{"formula": "MgZrCo2", "sg": "#225", "case": "biaxial ε∥ = +1.5%, (110) plane", "xc": "PET-OMat-S (machine-learned potential)", "mean atomic volume [A^3/atom]": 14.9}
{"formula": "NiB4", "sg": "R-3m", "xc": "DFT (PBEsol)", "ΔEf [eV/atom]": -0.06}
{"formula": "wolframite InTaO4", "xc": "DFT (PBEsol)", "electron effective mass [mₑ]": 1.02}
{"formula": "LiNCO", "sg": "Pm", "xc": "r²SCAN50", "theoretical Eg^dir [eV]": 8.839, "median optical transition energy E_med [eV]": 11.63}
{"formula": "kotulskite (PdTe)", "case": "+3.38% [1-100]/[0001] shear strain", "xc": "TASK", "DOS near EF (about ±0.2 eV) [states/eV per atom]": 0.479, "average Fermi velocity [10⁵ m/s]": 6.120}
{"formula": "SrMnZn3", "sg": "#221", "xc": "hybrid DFT (HSE06)", "remark": "not the ground state", "DOS near EF (about ±0.4 eV) [states/eV per atom]": 0.598, "largest on-site spin moment [Bohr magnetons]": 4.129}
{"formula": "Zr3Co2Cu", "sg": "Cmmm", "xc": "SevenNet-l3i5 (machine-learned potential)", "ΔEf [eV/atom]": -0.24}
{"formula": "stannite-type Cu2CdSnTe4", "xc": "N12", "mean atomic volume [A^3/atom]": 29.9}
{"formula": "TiCr2VC2", "sg": "P63/mmc", "xc": "DFT (PBEsol)", "ΔEf [eV/atom]": -0.28}
{"formula": "Na3Ba3Sb2Bi", "sg": "#189", "case": "+3.6% [11-20]/[0001] shear strain", "xc": "MVS", "electron effective mass [mₑ]": 0.35}
{"formula": "CaSnBr4", "sg": "#12", "xc": "hybrid DFT (HSE06)", "theoretical Eg^dir [eV]": 3.416, "hole eff. mass (directional harmonic avg.) [mₑ]": 0.717}
{"formula": "HfVSe3Te", "sg": "Pm", "case": "spins ferromagnetic", "xc": "r²SCAN+D3(BJ)", "DOS near EF (about ±0.4 eV) [states/eV per atom]": 0.395, "spin polarization ratio near the Fermi energy [%]": 61.95, "largest on-site spin moment [Bohr magnetons]": 1.521}
{"formula": "SnPbMg2Se2Te2", "sg": "#156", "case": "biaxial ε∥ = -3%, (0001) plane", "xc": "SCAN", "theoretical Eg^dir [eV]": 1.951}
{"formula": "CaCoNiGe2", "sg": "I-4m2", "xc": "DFT (r2SCAN)", "remark": "without LO-TO splitting", "ω_max(Γ) [cm^-1]": 272}
{"formula": "Zr2N2Te", "sg": "#71", "case": "biaxial ε∥ = +3%, (001) plane", "xc": "DFT (PBEsol)", "mean atomic volume [A^3/atom]": 19.9}
{"formula": "ordered Sc0.4In0.2Ga0.4N", "sg": "#2", "case": "56% unlike-species pairs, P-1 ordering", "xc": "DFT (PBEsol)", "electron effective mass [mₑ]": 0.56}
{"formula": "NiAu4Cu3", "sg": "#47", "xc": "DFT (r2SCAN)", "θD^el [K]": 194.3}
{"formula": "ordered Mg0.4Cd0.2Zn0.4Te", "sg": "#119", "xc": "PET-MAD-S 1.6 (machine-learned potential)", "bulk elastic modulus [GPa]": 40}
{"formula": "Y2CoTiO6", "sg": "R-3", "xc": "PET-OMat-S (machine-learned potential)", "bulk elastic modulus [GPa]": 118}
{"formula": "orthorhombic SrRuO3", "case": "+2.25% [100]/[010] shear strain", "xc": "DFT (r2SCAN)", "DOS near EF (about ±0.4 eV) [states/eV per atom]": 0.835, "strain-induced change in total energy [meV atom⁻¹]": 1.190, "shear stress σs [GPa]": 1.382}
{"formula": "In2CS", "sg": "#122", "xc": "hybrid DFT (HSE06)", "theoretical Eg^dir [eV]": 1.548, "median optical transition energy E_med [eV]": 5.915}
{"formula": "SeS", "sg": "P1", "case": "at 1.5 GPa", "xc": "DFT (LDA)", "electron effective mass [mₑ]": 0.85}
{"formula": "ZnTe", "sg": "P63/mmc", "case": "at 6 GPa", "xc": "hybrid DFT (HSE06)", "mean atomic volume [A^3/atom]": 26.0, "experiment": "ZnTe (F-43m) at ambient pressure: volume = 28.22 Å³/atom (diffraction)"}
{"formula": "C4H4GaI3N2", "sg": "#2", "case": "biaxial ε∥ = -1.2%, (010) plane", "xc": "vdW-DF-C09", "theoretical band-gap energy [eV]": 2.02}
{"formula": "Ba2ZnF6", "sg": "#139", "case": "biaxial ε∥ = -1%, (110) plane", "xc": "HSE06+BSE", "binding energy Eb of the lowest-energy direct exciton [eV]": 1.589, "lowest optically allowed excitonic transition energy [eV]": 7.162, "refractive index at 589 nm including excitonic effects": 1.625}
{"formula": "ordered Cd0.75Mg0.25S0.5Se0.5", "sg": "#65", "case": "[010] axis strained by +1%, remaining dimensions unchanged", "xc": "DFT (r2SCAN)", "strain-induced change in total energy [meV atom⁻¹]": 0.624, "uniaxial stress (+ tensile, − compressive) [GPa]": 1.222}
{"formula": "Ag2Cu5", "sg": "#15", "xc": "SevenNet-l3i5 (machine-learned potential)", "Hill shear modulus [GPa]": 29.01, "VRH-averaged elastic modulus E [GPa]": 80.87, "νH": 0.394, "polycrystalline longitudinal sound velocity [km/s]": 4.227, "speed of sound (shear waves, polycrystal) [km/s]": 1.768, "θD^el [K]": 249.2}
{"formula": "BiTlF6", "sg": "R-3", "xc": "PET-MAD-S 1.6 (machine-learned potential)", "ΔEf [eV/atom]": -2.27}
{"formula": "Ca3Ga2O6", "sg": "I4/mmm", "case": "+2% uniaxial strain along [100], other dimensions held", "xc": "TASK", "theoretical band-gap energy [eV]": 2.99}
{"formula": "Mg2Co2Pb", "sg": "#127", "xc": "DFT (r2SCAN)", "DOS near EF (about ±0.2 eV) [states/eV per atom]": 0.702, "spin polarization ratio near the Fermi energy [%]": -42.67, "largest on-site spin moment [Bohr magnetons]": 1.621}
{"formula": "LaSc4Ga5", "sg": "P4/mmm", "xc": "DFT (PBEsol)", "ΔEf [eV/atom]": -0.62}
{"formula": "YbFeO3 orthoferrite", "xc": "hybrid DFT (HSE06)", "remark": "doubtful: it includes the strain energy of another functional's geometry", "ΔEf [eV/atom]": -2.43}